| compound | space group | method | cell volume per atom [Å³ per atom] | lab value |
|---|---|---|---|---|
| ordered Mg0.75Zn0.25O | Pm-3m, #221 | PBEsol | 9.5 | - |
| MnP-type NiSi | Pnma | PBE | 12.2 | volume = 12.10 Å³/atom (diffraction) |
| AlGaInAs3 | P3m1, #156 | PBEsol | 24.6 | - |
| ReMo2NbS8 | Pm, #6 | PET-MAD-S 1.6+D3(BJ) (machine-learned potential) | 18.0 | - |